Calculated properties

## rock-salt ScN (Fm-3m)
vdW-DF-cx results
V/N: 11.3 Å3/atom
experiment: volume 11.39 Å³/atom (diffraction)